## 1T-Li2NiO2
PBEsol+U results
cell volume per atom: 8.4 Å³/atom
experiment: Li2NiO2 (Immm): volume 9.39 Å³/atom (diffraction)

## BiGeSc4Te2 [P2/m]
PET-MAD-S 1.6 (machine-learned potential) results
cell volume per atom: 25.0 Å³/atom